Crystal & Space group & System & Theory & Remark & net spin moment [μB per atom] & lab value \\
\hline
Co$_3$In$_2$Te$_2$ & No. 166 & - & r²SCAN & - & 0.54 & - \\
Ba$_2$NbO$_6$Ru & No. 123 & ε$_{biax}$ = +2% in the (001) plane & r²SCAN & - & 0.13 & - \\
CoGeNa$_2$O$_4$ & No. 31 & ε$_{biax}$ = -1% in the (100) plane & PBEsol & - & 0.38 & - \\
NiAs-type chromium arsenide & - & - & PBE & - & 1.16 & CrAs (zincblende, F-43m): saturation moment per atom 1.5 μB (film, 300 K, epitaxial on GaAs(001), field in plane, SQUID magnetometry) \\
F$_6$VZr & No. 225 & - & PBE+U & - & 0.38 & - \\
CuMg$_2$O$_4$Zn & No. 99 & in the Mg$_2$CdZnO$_4$ lattice & AM05 & - & 0.00 & - \\
L12 FePd$_3$ & - & - & PBEsol & - & 1.08 & saturation moment per atom 1.1 μB (Cu3Au type, atomically ordered, low temperature) \\
SrRuO3 & I4/mcm & - & r²SCAN & - & 0.40 & SrRuO3 (orthorhombic distorted perovskite (GdFeO3 type), Pnma): saturation moment per atom 0.28 μB (high-field magnetization) \\
CaCu$_2$F$_8$V & No. 82 & - & r²SCAN & - & 0.08 & - \\
C$_2$GeMn$_6$Sn & No. 123 & ε$_{biax}$ = -3% in the (001) plane & PBEsol & - & 0.56 & unstrained MnSn0.166667Ge0.166667C0.333333 (alloy, Pm-3m): saturation moment per atom 0.144 μB (1.8 K, isothermal magnetization M(H)) \\
FeTaTe$_4$ & No. 10 & - & LAK & - & 0.44 & - \\
TlMnZrF7 & Cmcm & - & PBE+U & - & 0.50 & - \\
La2MnAlO6 & P4/mmm & - & PBE & doubtful & 0.35 & - \\
CrCuKN$_2$ & No. 115 & - & PBEsol & - & 0.40 & - \\
Co$_2$CuRu & No. 8 & ε$_{biax}$ = +3% in the (100) plane & PBE & - & 0.97 & - \\
iron antimonate (FeSbO$_4$) & No. 22 & ε$_{biax}$ = +0.8% in the (100) plane & PBE & - & 0.00 & - \\
SSe$_3$VZr & No. 156 & - & rev-vdW-DF2 & - & 0.18 & - \\
Co$_4$ScTi & No. 216 & in the ScZrCo$_4$ lattice & PBEsol & - & 0.41 & - \\
CrOCl & - & sheet, +1.6% biaxial strain in its plane & r²SCAN & - & 1.00 & - \\
CaCd$_9$Co$_2$ & No. 191 & - & rSCAN & doubtful: the run may have ended in a false, metastable or unconverged electronic or spin state & 0.00 & - \\
Ni$_5$Pd & No. 187 & - & r²SCAN & - & 0.64 & - \\
Ta2CrO6 & P42/mnm & - & PBE+U & - & 0.00 & - \\
NaMnPbO4 & Cmcm & - & PBE+U & - & 0.29 & - \\
Bi$_2$CoNiO$_6$ & No. 99 & - & rev-vdW-DF2 & - & 0.14 & - \\